Computed values

| Compound | Symmetry | Case | Functional | Theoretical band gap [eV] | experiment |
|---|---|---|---|---|---|
| cubic perovskite HfPbO₃ | - | - | LDA+U | 2.4 | HfPbO3 (perovskite, Pbam): band gap = 3.4 eV (optical measurement) |
| AlIn₃P₄ | R-3m | - | LDA (VWN) | 0.0 | AlIn3P4 (alloy, P63mc): band gap = 2.05 eV (nanostructure, 300 K, cathodoluminescence) |
| SrGeS2O8 | R-3m | - | r²SCAN0 | 6.2 | - |
| Pt7Ni | Fm-3m | -2% uniaxial strain along [111] | HSE | 0.0 | - |
| Ti3Co5 | Cmmm | - | DFT-LDA | 0.0 | - |
| Rh₅Ta₄P₅ | I-4 | at 4 GPa | HSE | 1.6 | - |
| Zn₄HgS₂Te₃ | R3m | +1% biaxial strain in the (0001) plane | PBE0 | 1.0 | - |
| GaAlLa₂O₆ | R-3 | - | HSE | 5.9 | - |
| MgSr₂H₆ | P-3m1 | +2% uniaxial strain along [11-20] | DD-PBE0 | 4.0 | - |
| MoW₃Se₄Te₄ | Pm | +3% biaxial strain in the (001) plane | r²SCAN+D3(BJ) | 0.0 | - |
| AgNb₅ | Cmmm | +0.8% uniaxial strain along [001] | TASK | 0.0 | - |
| CuF₃ | C2/m | +3% shear strain between [010] and [001] | rev-vdW-DF2 | 0.6 | - |
| Ag₂Se | Pn-3m | - | HSE | 2.4 | Ag2Se (β): band gap = 0.07 eV |
| In5Ga3S8 | Pm | - | HSE | 1.9 | - |
| SrCsCO₃F | P-6m2 | -2% biaxial strain in the (11-20) plane | DD-PBE0 | 8.2 | - |
| Ga₂Pd₉Ta | P4/mmm | - | r²SCAN | 0.0 | - |
| C | C2/m | +1% uniaxial strain along [100] | DSH | 5.3 | unstrained C (diamond, Fd-3m): band gap = 5.4 eV (298 K) |
| TiLa₂N₂Se₂ | I4/mmm | on the lattice of La2ZrN2Se2 | HSE | 1.0 | - |
| Ti₂N₂S | Cmc2₁ | -1% uniaxial strain along [001] | HSE | 2.2 | - |
| AlNiMoTa | F-43m | +0.75% uniaxial strain along [001] | vdW-DF-C09 | 0.0 | - |
| MgScPt2Ga2 | P-3m1 | - | HSE | 0.0 | - |
| SnZnAl₂N₄ | Pm | - | HSE | 2.1 | - |
| Sn₂S₃Te | P3m1 | +1.5% uniaxial strain along [1-100] | PBEsol+D3(BJ) | 0.0 | - |
| Sr₂GeO₂S₂ | C2/m | on the lattice of Sr2SnO2S2 | HSE12s | 2.9 | - |